First-principles data

* AgCuNiSn in Pmm2, +1.5% uniaxial strain along [001]: PBE cell volume per atom 15.7 Å^3/atom
* Ta2O5 in Pmmn: PBEsol cell volume per atom 13.8 Å^3/atom; vs experiment: Ta2O5 (Pmmm): volume 12.73 Å³/atom (diffraction)
* LaBiAl2O6 in R32, +1% (0001) biaxial strain: MACE-MPA-0 (machine-learned potential) cell volume per atom 11.4 Å^3/atom
* ErNd2Ni3Ga8 in Immm: PBE cell volume per atom 17.9 Å^3/atom
* FeCdIn8 in C222: MACE-MPA-0 (machine-learned potential) cell volume per atom 25.7 Å^3/atom
* Sn5Se4Te in C2/m, at 0.5 GPa: PBEsol cell volume per atom 27.0 Å^3/atom
* Sn2HfTiO6 in Amm2: PW91 cell volume per atom 13.9 Å^3/atom
* orthorhombic NaBF4: PBE cell volume per atom 12.9 Å^3/atom; vs experiment: volume 12.11 Å³/atom (diffraction)
* ordered Zr0.5Ti0.5Si2 in Pmmn, +2% (010) biaxial strain: SevenNet-0 (machine-learned potential) cell volume per atom 16.0 Å^3/atom
* SrIn2Ag in P4/mmm: PBE cell volume per atom 26.8 Å^3/atom
* CaMnNiO4 in Pmmn: PBE+U cell volume per atom 11.9 Å^3/atom
* ordered Zr0.25Ti0.75Si0.75Ge0.25 in Pm, +1.2% (001) biaxial strain: r2SCAN cell volume per atom 16.0 Å^3/atom
* SbPbS2 in P6_3/mmc: PET-OMAD-S (machine-learned potential) cell volume per atom 26.2 Å^3/atom
* L12 Ag3Au: PBEsol cell volume per atom 16.7 Å^3/atom
* MgCdZnO3 in Cm, +3% uniaxial strain parallel to [001]: MACE-MPA-0+D3(BJ) (machine-learned potential) cell volume per atom 13.4 Å^3/atom
* Al2GaPAs2 in Imm2: GFN1-xTB (tight binding) cell volume per atom 22.1 Å^3/atom
* TiRuTe in F-43m: PET-OMAD-S (machine-learned potential) cell volume per atom 18.7 Å^3/atom
* NbAg in Pm-3m: PBEsol cell volume per atom 17.4 Å^3/atom
* Be3ZnO3Se in Pm, +1.5% uniaxial strain parallel to [100]: PBEsol cell volume per atom 10.9 Å^3/atom
* zinc-blende AlN, -0.8% (001) biaxial strain: PBEsol cell volume per atom 10.4 Å^3/atom; vs experiment: unstrained AlN (P63mc): volume 10.43 Å³/atom (diffraction)
* 3R-CuYO2: vdW-DF-cx cell volume per atom 15.2 Å^3/atom
* GaAl5P6 in Cm, +3% (100) biaxial strain: GFN1-xTB (tight binding) cell volume per atom 22.2 Å^3/atom
* gamma-TeO2, +0.8% uniaxial strain parallel to [100]: PBE cell volume per atom 16.9 Å^3/atom; vs experiment: unstrained TeO2 (P212121): volume 15.23 Å³/atom (diffraction)
* TaMoPt2Se8 in P-6m2, -1.6% uniaxial strain along [1-100]: r2SCAN+rVV10 cell volume per atom 21.4 Å^3/atom